{"compound": "H2CdSiO4", "space_group": "Pm, no. 6", "method": "MACE-MPA-0 (machine-learned potential)", "K0 [GPa]": 125}
{"compound": "ZrCl4", "space_group": "P2/c, no. 13", "method": "PBE+D3(BJ)", "mean atomic volume [Å^3/atom]": 27.2, "observed": "volume 27.82 Å³/atom (diffraction)"}
{"compound": "LiOsCa2O6", "space_group": "Fm-3m, no. 225", "method": "MACE-MPA-0 (machine-learned potential)", "mean atomic volume [Å^3/atom]": 11.6}
{"compound": "V2Mn9FeO16", "space_group": "C2/m", "method": "r2SCAN", "net magnetization [Bohr magnetons per atom]": 0.39}